vdW-DF2 gives a slab model of the (001) surface of Mg-Zr-Zn compound Mg2Zr2Zn (about 10 Å thick (on the ordered crystal's own axes), with Hg for the outermost Mg) a DOS within ~0.2 eV of E_F of 0.924 states/eV per atom. DFT-HSE06 predicts that the (0 1 0) facet of Pt-Al compound Pt5Al [No. 65] (11.7 Å film) has a vacuum work function of 5.5 eV. DFT-PBEsol gives a neutral Ca vacancy (17-fold site) in Ca3Ag4Al7 [P-1] (28-atom cell, from the pure elements) an energy of formation of 2.6 eV. r²SCAN+D3(BJ) predicts that Bi substituting for W in WMo3Se7Te [P3m1] (1 in 4) (remark: doubtful: the moment doesn't fit the electron count, so bands are partly filled on this k-mesh) has a total spin magnetic moment of the cell of 0.778 μB and a largest on-site spin moment of 0.165 μB. PET-OMat-S (machine-learned potential) predicts that the Au_Ni defect in yttrium rhodium nickel silicide (YRh2NiSi2) [No. 74] (1 in 6) has a substitutional energy of 1.2 eV. HISS+SOC predicts that the (1 1 0) facet of palladium gold tin antimonide (PdAu2Sn2Sb2) [No. 12] (11.8 Å film) has a vacuum work function of 4.6 eV. DFT-PBEsol predicts that the (10-10) surface of Ti6In2N [P-3m1] (20.4 Å film) has a calculated band gap of 0.0 eV. vdW-DF2 predicts that Li substituting for Pd in Ag2PdSn [P-6m2] (1 in 9) (remark: doubtful: it includes the strain energy of another functional's geometry) has a substitutional energy of -1.2 eV. DFT-r2SCAN predicts that Hf3ZrNi6 [Cm] has a calculated band gap of 0.0 eV. rVV10 gives the Li_i^{×} defect in vanadium oxide (V3O7) [No. 59] (40-atom cell) a total spin magnetic moment of the cell of 5 μB and a largest on-site spin moment of 0.442 μB. DFT (LDA) gives LaBS3 [No. 11] a calculated band gap of 1.3 eV. Measurements on LaBS3 (Pna21) find a band gap of 3.18 eV. DFT-PBEsol gives the Mn-Pt compound MnPt8 [No. 139] a cell length a of 8.267 Å and a c lattice constant of 3.894 Å. DFT-r2SCAN gives lithium strontium silver phosphide (Li2SrAg2P2) [No. 166] a cell length a of 4.363 Å and a c lattice constant of 23.58 Å. DFT-PBEsol predicts that the As_Ni defect in L10 NiPt [No. 123] (25% As) has a DOS within ~0.4 eV of E_F of 1.159 states/eV per atom, a spin polarization near the Fermi level of -28.91 %, a total spin magnetic moment of the cell of 2.367 μB and a largest on-site spin moment of 0.623 μB. DFT-HSE06 predicts that the Zr_Sr defect (site 3 of 3) in strontium calcium ruthenium oxide (Sr3CaRu2O9) [No. 14] (1 in 12) (remark: not the ground state; doubtful: it includes the strain energy of another functional's geometry) has a substitutional energy of -1.6 eV. LDA+SOC gives the (10-10) surface of NbMoCo4 [P-3m1] (4.0 Å film) a DOS within ~0.2 eV of E_F of 1.451 states/eV per atom and a maximum absolute local orbital moment of 0.038 μB. DFT-PBEsol predicts that the Ti-Zn compound Ti3Zn [No. 221] has an average volume per atom of 15 Å^3/atom. DFT-HSE06 predicts that lithium barium tantalum nitride (Li3Ba2TaN4) [No. 15] has a heat of formation of -0.9 eV atom⁻¹. DFT-r2SCAN gives the (11-20) facet of yttrium carbide (Y3C) [No. 166] (8.9 Å film) a surface formation energy of 1.2 J/m². DFT-r2SCAN gives Zr3Ti2NbNi9 [Cm] an average volume per atom of 14 Å^3/atom. DFT-PBEsol predicts that the Zn_Ga defect in gold copper gallium telluride (AuCu2GaTe4) [No. 121] (1 in 4) has a substitutional energy of 0.4 eV. PET-OMAD-S (machine-learned potential) gives cadmium mercury zinc telluride (CdHg2Zn2Te5) [No. 5] a heat of formation of -0.3 eV atom⁻¹. DFT-PBEsol predicts that a neutral Cd vacancy (next to 4 Se) in MgCd5S2Se4 [R3] (24-atom cell) (remark: doubtful: the moment doesn't fit the electron count, so bands are partly filled on this k-mesh) has a total spin magnetic moment of the cell of 1.482 μB and a largest on-site spin moment of 0.230 μB. DFT-r2SCAN predicts that the v_Ge^{×} defect (site 1 of 3) in strontium rhodium palladium germanide (Sr2Rh3PdGe4) [No. 115] (30-atom cell) has an average outward displacement of the defect's nearest neighbors of 0.004 Å and a maximum change in position of a host atom of 0.082 Å.